1. CoIrGeSi (No. 25): PET-OMat-S (machine-learned potential) V/N 13 Å^3/atom
2. W2Cu (Fm-3m): PET-OMat-S (machine-learned potential) V/N 16 Å^3/atom
3. ordered Si₀.₅Sn₀.₅ (No. 51): DFT-PBEsol V/N 27 Å^3/atom
4. bismuth sesquioxide (Bi₂O₃) (No. 227): r2SCAN+D3(BJ) V/N 17 Å^3/atom [measured: Bi2O3 (P-421c): volume 16.91 Å³/atom (diffraction)]